Computed values

With DFT (r2SCAN), we obtain for LiBeBO3 (space group Cc) a ρ_calc of 2.91 g/cm³, a decomposition energy (negative if stable) of -3 meV atom⁻¹ and an atomisation energy per atom of 6.05 eV atom⁻¹.

Calculations on Sc2RuB6 (space group P2/m) with DFT-PBE yield a bulk modulus B of 215 GPa.

Calculations on ScPt2Zn (space group Fm-3m) with DFT (r2SCAN) yield a calculated bandgap energy of 0.00 eV.

With DFT (r2SCAN), we obtain for Sc7Pt2Te2 (space group Imm2) a magnetic moment per atom of 0.07 μB per atom.

Calculations on CsTlHfF6 (space group P-3m1) with DFT (r2SCAN) yield a ρ_calc of 6.32 g/cm³ and an atomisation energy per atom of 5.03 eV atom⁻¹.

Calculations on NaHgMnF6 (space group P21) with r2SCAN+U+rVV10 yield a volume of 12.8 Å³ per atom.

Experimentally, NdPt2 (Fd-3m) has a formation enthalpy of -293.8 kJ/mol (powder, direct synthesis calorimetry). Calculations on NdPt2 (space group Fd-3m) with DFT-PBE yield an E_f of -1.03 eV atom⁻¹.

Calculations on SrAgSF (space group P4/nmm) with r2SCAN+rVV10 yield a volume of 18.5 Å³ per atom.

When ZnTe (F-43m) is measured, the band gap is 2.28 eV (cubic, 300 K, direct). With HSE06 with spin-orbit coupling, we obtain for ZnTe (space group F-43m) a HSE06+SOC band gap of 2.03 eV, a split-off energy Δ0 at the valence-band maximum in HSE06 of 0.985 eV, a HSE06 spin splitting at the valence band maximum of 0.000 meV, a CBM spin splitting (HSE06) of 0.000 meV, a Rashba spin-orbit coupling parameter at the bottom of the conduction band in HSE06 of 0.00 eV Å and a valley splitting at the valence band maximum (HSE06) of 0.000 meV.

With r2SCAN+rVV10, we obtain for NiNbN2 (space group C2/m) a ρ_calc of 6.16 g/cm³, an atomisation energy per atom of 5.89 eV atom⁻¹ and a density of states at the Fermi energy of 0.074 per eV per atom.

With r2SCAN+rVV10, we obtain for SnCl2F2 (tin dichloride difluoride) (space group Cmce) an E_f of -1.96 eV atom⁻¹.

Calculations on Cu2OF2 (space group Fddd) with DFT (r2SCAN) yield a ρ_calc of 4.12 g/cm³, a decomposition energy (negative if stable) of 63 meV atom⁻¹ and an atomisation energy per atom of 3.82 eV atom⁻¹.

Calculations on AsBrCl4 (space group Pmmn) with r2SCAN+D4 yield a volume of 29.3 Å³ per atom.

As measured, ZrFe2 (Fd-3m) has a density of 7614 kg/m³ (C15 Laves, polycrystal, X-ray density). Calculations on C15 ZrFe2 (space group Fd-3m) with DFT (r2SCAN) yield a ρ_calc of 7.53 g/cm³, a decomposition energy (negative if stable) of -81 meV atom⁻¹, an atomisation energy per atom of 5.21 eV atom⁻¹ and a density of states at the Fermi energy of 0.60 per eV per atom.

With DFT (r2SCAN), we obtain for Mn4SiSe2 (space group I4/mmm) a magnetic moment per atom of 0.00 μB per atom.

With DFT (r2SCAN), we obtain for Sr2NI (strontium nitride iodide) (space group R-3m) a calculated bandgap energy of 2.26 eV.

With r2SCAN+U+rVV10, we obtain for RbBa2Cr2F11 (space group I4/mmm) a volume of 16.4 Å³ per atom.

With DFT-PBE, we obtain for ScRhB (space group P-62m) a magnetic moment per atom of 0.00 μB per atom.

Calculations on Ti3V3BP2 (space group P-62m) with DFT (r2SCAN) yield a modulus of rigidity (G) of 119 GPa and a modulus of elasticity in tension of 295 GPa.

With DFT (r2SCAN), we obtain for Rh2BiSb (space group P21/m) (no spin) a modulus of rigidity (G) of 48 GPa and a modulus of elasticity in tension of 129 GPa.

With DFT (r2SCAN), we obtain for La3O4 (space group P-3m1) a calculated bandgap energy of 0.50 eV.

Measurements on Fe2As (P4/nmm) find a bulk modulus of 168.6 GPa (high-pressure synchrotron X-ray diffraction). With DFT (r2SCAN), we obtain for Fe2As (space group P4/nmm) a bulk modulus B of 106 GPa.

With r2SCAN+U, we obtain for CoTiCl5 (space group C2/m) a volume of 24.1 Å³ per atom.

Calculations on SrCuScTe2Se (space group Cmcm) with DFT (r2SCAN) yield a volume of 26.0 Å³ per atom.

Calculations on Na2MoF6 (space group P-31m) with r2SCAN+U yield a ρ_calc of 3.52 g/cm³ and a decomposition energy (negative if stable) of 11 meV atom⁻¹.

With DFT (r2SCAN), we obtain for NaOsO3 (space group Im-3) an E_f of -1.43 eV atom⁻¹.

With r2SCAN0, we obtain for LiBePO4 (space group I-4) a calculated direct band gap of 10.42 eV, a ρ_calc of 2.74 g/cm³ and a decomposition energy (negative if stable) of 14 meV atom⁻¹.

With DFT (r2SCAN), we obtain for Ru2SbP (space group Pmn21) an E_f of -0.29 eV atom⁻¹.

With DFT (r2SCAN), we obtain for YNi3CuAl (space group P2/m) a mean binding energy of hydrogen in the interstices of 0.32 eV atom⁻¹, a volume expansion upon H insertion of 3.5 %, a moles of H atoms taken up per mole of host formula units of 1, an energy of the H-filled structure relative to competing phases of 66 meV atom⁻¹ and an average binding energy Eb of the hydrogen filling the structure of 0.32 eV.

With DFT-PBEsol, we obtain for Na2PdP (space group R3m) a ρ_calc of 3.97 g/cm³ and a density of states at the Fermi energy of 0.37 per eV per atom.

Calculations on Mn3SeS2 (space group Cmc21) with DFT (r2SCAN) yield a largest atomic magnetic moment of 4.16 Bohr magnetons, a Js of 0.00 T and a min(E_non-FM) − EFM of -156 meV per magnetic atom.

Calculations on BiMn5Te8 (space group P3m1) with r2SCAN+rVV10 yield a ρ_calc of 6.58 g/cm³, a decomposition energy (negative if stable) of 35 meV atom⁻¹ and an atomisation energy per atom of 3.27 eV atom⁻¹.